monoclinic OsIrSe<sub>4</sub> [#10] (at a pressure of 2 GPa) was studied in rVV10, where its electronic DOS in a window of about ±0.2 eV centered on the Fermi energy equals 0.963 states/eV per atom.

monoclinic MoCrSi<sub>2</sub> [#4] (-2.4% biaxial strain parallel to (001), zero out-of-plane strain) was studied in DFT-PBEsol (remark: doubtful), where its magnetization M equals 0.00 μ_B/atom.

SnSiO4 [P21] was studied in DFT-PBEsol, where its electron effective mass m* equals 0.58 m_e.

Within SevenNet-0 (machine-learned potential), orthorhombic GePbCSn [#25] (remark: doubtful: it relaxed to a cell whose proportions differ from the given one's by over 8%) is found to have a Hill shear modulus of 14.57 GPa, a Hill-averaged Young's modulus of 40.22 GPa, a ν (Hill average) of 0.381, a v<sub>L</sub> (polycrystal) of 3.273 km s⁻¹, a polycrystalline shear wave velocity of 1.438 km s⁻¹ and a Debye temperature derived from elastic moduli of 167.1 K.

Within revTPSS, a freestanding sheet of ordered Hf<sub>0.5</sub>Ti<sub>0.5</sub>S<sub>2</sub> (+1% in-plane biaxial strain) is found to have a theoretical direct band gap of 0.620 eV.

Within DFT-PBE, tetragonal GeBi<sub>2</sub>Te<sub>4</sub> [#119] is found to have an E<sub>f</sub> of -0.06 eV per atom. In experiments on GeBi2Te4 (R-3m), the formation enthalpy is -149.8 kJ/mol (powder, 298 K, EMF of concentration cells).

Within SevenNet-l3i5+D3(BJ) (machine-learned potential), triclinic ordered Zr<sub>0.25</sub>Ti<sub>0.75</sub>O<sub>2</sub> [#1] is found to have an atomic volume of 10.5 A^3/atom.

Within DFT-HSE06, 1T-hafnium diselenide [#164] (under biaxial strain of +0.5% in the (0001) plane) is found to have a theoretical direct band gap of 2.093 eV. When unstrained HfSe2 (1T, P-3m1) is measured, the smallest direct gap is 2.02 eV (reflectivity).

Within DFT-r2SCAN, orthorhombic AuSn<sub>8</sub>Sb [#21] (under biaxial strain of +2.25% in the (001) plane) is found to have a cell parameter a of 6.658 Å, a b-axis length of 12.87 Å, a lattice parameter c of 6.583 Å, a density ρ of 7.469 g/cm^3, an average nearest-neighbor distance ⟨d<sub>NN</sub>⟩ of 2.952 Å and a distance from gold to the closest atom in its first coordination shell of 2.895 Å.

tetragonal NaInTe<sub>2</sub> [#140] (at a pressure of 1 GPa) was studied in DFT-r2SCAN, where its atomic volume equals 30.5 A^3/atom. In experiments on NaInTe2 (I4/mcm) at ambient pressure, the volume is 31.53 Å³/atom (diffraction).

monoclinic W<sub>3</sub>VS<sub>2</sub>Se<sub>6</sub> [#6] was studied in GFN1-xTB (tight binding), where its electronic DOS in a window of about ±0.4 eV centered on the Fermi energy equals 0.435 states/eV per atom.

Within TPSS, monoclinic MnPbS<sub>2</sub> [#12] is found to have a theoretical VBM–CBM gap of 0.50 eV.